La12Ni6Ga (space group #204) | DFT (r2SCAN) (remark: metallic, and in good metals electrons carry most of the heat) | bulk-to-shear modulus ratio: 3.41 | longitudinal speed of sound: 2.88 km s⁻¹ | transverse acoustic velocity: 1.32 km s⁻¹ | average elastic wave velocity vm: 1.49 km s⁻¹ | Debye characteristic temperature: 147 K | amorphous limit of the lattice thermal conductivity: 0.34 W/m-K
cinnabar-type mercury selenide | r2SCAN+rVV10 | first-order pressure coefficient of the electronic gap: -150 meV/GPa | calculated slope of Eg versus the natural logarithm of volume: 3.79 eV | calculated logarithmic volume derivative of the minimum direct bandgap: 3.51 eV | bulk modulus (K): 25.2 GPa [experiment: HgSe (F-43m): bulk modulus = 51.66 GPa (ultrasonic elastic constants)]
DyNiO3 (space group #62) | r2SCAN+U | (ρλ)_max (worst transport axis): 54.0 ×10⁻¹⁶ Ω m² | degree of spin polarization of the current: 100 %
CrW3O12 (space group P1) | hybrid DFT (HSE06) | calculated band gap Eg: 3.00 eV